crystal & symmetry & method & result & observed \\
\hline
D022 VPt3 & I4/mmm & HSE & volume 15 Å³ per atom & volume 14.58 Å³/atom (diffraction) \\
BaSO4 & Pnma & rev-vdW-DF2 & elastic constant C33 110 GPa; elastic constant C44 6.7 GPa; elastic constant C66 25.3 GPa & - \\